First-principles data

| compound | symmetry | expt. | functional | calculated bandgap [eV] |
|---|---|---|---|---|
| PtTe₂ | P6₃mc | PtTe2 (1T monolayer, P-3m1): band gap 0.51 eV (monolayer, film, scanning tunneling spectroscopy) | HSE06 hybrid DFT | 0.00 |
| Ba₄Mn₃ScO₁₂ | R-3m | - | HSE06 hybrid DFT | 0.38 |
| Ba₄MnSn₃O₁₂ | Im-3m | - | HSE06 hybrid DFT | 2.66 |
| KSr₂NpCl₈ | Pmmm | - | HSE06 hybrid DFT | 3.81 |
| Cs₃Bi₇Se₁₂ | Cm | - | HSE06 hybrid DFT | 1.14 |
| Ba₃Ca₃Mn₂N₈ | P2₁2₁2₁ | - | r2SCAN meta-GGA | 0.07 |
| ordered Sn₀.₈₇₅Ge₀.₁₂₅O₂ | Immm | - | GW (G0W0@r2SCAN) | 3.33 |
| Ni₅Pt₇ | Pm | - | HSE06 hybrid DFT | 0.00 |
| TiPN₃ | C2/c | - | r2SCAN meta-GGA | 0.86 |
| La₅ScSe₆ | C2/m | - | HSE06 hybrid DFT | 0.00 |
| Fr₃Bi₂Cl₉ | P-3m1 | - | HSE06 hybrid DFT | 3.87 |
| La(SeO₃)F | P2₁/c | - | HSE06 hybrid DFT | 5.86 |
| YScI₄ | P2/m | - | HSE06 hybrid DFT | 0.00 |
| CsCaRhF₆ | Imma | - | HSE06 hybrid DFT | 3.37 |
| pyrite-type SiN₂ | - | - | HSE06 hybrid DFT | 6.73 |
| TiMnIrGe | F-43m | - | r2SCAN meta-GGA | 0.47 |